DFT results

AM05 predicts that a neutral Va_Mo center in MoAl5 [No. 182] (in the molybdenum-rich limit, using a cell of 48 atoms) (remark: doubtful: it includes the strain energy of another functional's geometry) has a defect formation enthalpy ΔHf of 3.23 eV.
DFT-PBEsol predicts that the (100) surface of epsilon-Cu3Sn [No. 59] (4.3 Å thick film) has a mean nearest-neighbour distance of 2.593 angstrom, an extent of the slab's atomic coordinates along the surface normal of 2.625 angstrom and a smallest interatomic separation of 2.533 angstrom.
DFT-PBE predicts that the (110) surface of ordered SnS1.5Te0.5 [No. 44] (16.3 Å thick film) has an ionisation energy of 5.45 eV.
PBE+D3(BJ) predicts that the (010) surface of GaAlSb2 [Pmc21] (15.2 Å film) (remark: doubtful: it includes the strain energy of another functional's geometry) has a γ_surf of 0.69 J/m^2.
DFT-PBE gives CsRbSnCl6 [No. 216] a theoretical density of 3.099 g/cm^3, a mean nearest-neighbour distance of 2.754 angstrom, a unit-cell parameter a of 10.56 angstrom and an average distance from Cl to the nearest atom of 2.473 angstrom.
BLYP predicts that a neutral Zr interstitial in ZrO2 [P42/nmc] (24-atom cell) has a theoretical maximum bandgap in the neighbourhood of the Fermi energy of 1.996 eV and a theoretical gap between the highest occupied and lowest unoccupied levels of 1.376 eV. When undoped ZrO2 (tetragonal, P42/nmc) is measured, the band gap is 5.8 eV.
rev-vdW-DF2 predicts that a sheet of GeSb2Se2Te2 [R3m] (2 layers) (remark: doubtful) has an electron affinity of 4.75 eV.
HSE06@PBE predicts that Ta2O5 (tantala) [No. 59] has a theoretical maximum bandgap in the neighbourhood of the Fermi energy of 3.995 eV and a theoretical gap between the highest occupied and lowest unoccupied levels of 3.995 eV. Measurements on Ta2O5 (Amm2) find a band gap of 4.0 eV (powder, diffuse reflectance).